Q: What does SevenNet-l3i5+D3(BJ) (machine-learned potential) give for ordered Ga0.5Al0.5As (P3m1, #156)?
A: The atomic volume is 22.9 A^3/atom.

Q: What does PBEsol give for Ti2Ni2SiGe (P-4m2, #115)?
A: The atomic volume is 14.3 A^3/atom.

Task: estimate the PBEsol result for Si2GeN4 (P21/m, #11).
Answer: atomic volume 11.1 A^3/atom

Task: estimate the MACE-MPA-0+D3(BJ) (machine-learned potential) result for Pb4Hf2TiSnO12 (I4mm).
Answer: atomic volume 13.9 A^3/atom

Task: estimate the PBE result for ordered CdS0.2Se0.8 (R3m, #160).
Answer: atomic volume 29.0 A^3/atom

Q: What does PBE give for CdHgZn2S4 (P3m1)?
A: The atomic volume is 23.2 A^3/atom.

Task: estimate the LAK result for LaLuAl2O6 (Imm2, #44).
Answer: atomic volume 10.7 A^3/atom

Task: estimate the SevenNet-0 (machine-learned potential) result for tetragonal strontium zirconate.
Answer: atomic volume 14.4 A^3/atom
In experiments on SrZrO3 (Pnma), the volume is 13.79 Å³/atom (diffraction).

Q: What does r2SCAN give for Ga6PN5 (P31m, #157)?
A: The atomic volume is 12.6 A^3/atom.

Task: estimate the PET-OMat-S (machine-learned potential) result for NaInTe2 (I4/mcm).
Answer: atomic volume 32.3 A^3/atom
Experimentally, NaInTe2 (I4/mcm) has a volume of 31.53 Å³/atom (diffraction).

Task: estimate the r2SCAN result for InGaNAs (R3m).
Answer: atomic volume 19.1 A^3/atom

Task: estimate the SevenNet-l3i5 (machine-learned potential) result for ThGe2 (thorium digermanide) (Cmmm, #65).
Answer: atomic volume 23.7 A^3/atom

Task: estimate the PBEsol result for Hf2ZrSi3N8 (P1, #1).
Answer: atomic volume 11.6 A^3/atom

Q: What does PBEsol give for Y2ScAlN4 (I4/mmm)?
A: The atomic volume is 12.4 A^3/atom.

Q: What does PBEsol give for VWSi4 (C2/m, #12)?
A: The atomic volume is 13.0 A^3/atom.

Task: estimate the MACE-MPA-0 (machine-learned potential) result for HfNbN2 (C2/m).
Answer: atomic volume 11.2 A^3/atom